palmierite-type V2Ba3O8, Rh replacing vanadium, site fraction 1/4 / HISS / calculated largest spacing between adjacent energy levels near the Fermi level 3.472 eV / calculated HOMO-LUMO energy gap ΔEHL 3.472 eV; vs expt.: undoped V2Ba3O8 (R-3m): band gap = 3.8 eV (powder, diffuse reflectance)
rhombohedral TaS2 (R-3m, no. 166), Te replacing S (site 2 of 2), site fraction 1/16 / LDA / energy of substitution 1.47 eV
AuInBi (P3m1), Sn substituting for In (site 1 of 3), 1 in 12 / PET-MAD-S 1.6 (machine-learned potential) / energy of substitution 0.23 eV
cubic Zn2Zr3O (P4_132, no. 213), (001) facet, 7.2 Å thin film / HSE (remark: doubtful: it includes the strain energy of another functional's geometry) / surface formation energy 1.76 J/m2
Mo3VS6Se2 (P-6m2) / r2SCAN+rVV10 / cell parameter a 3.206 angstrom / unit-cell edge length c 25.10 angstrom
hexagonal Al2PtIrMg4 (P-6m2, no. 187) / rev-vdW-DF2 / density of states within about 0.2 eV of the Fermi energy 0.414 states/eV per atom
rhombohedral AgUBa3S6 (R-3c, no. 167), Ta replacing U, site fraction 1/4 / GGA-PBEsol / energy of substitution 1.18 eV
orthorhombic Sc3YSb4 (Cmmm, no. 65), Zr replacing Sc (site 1 of 2), site fraction 1/12 / r2SCAN+rVV10 / density of states within about 0.4 eV of the Fermi energy 0.192 states/eV per atom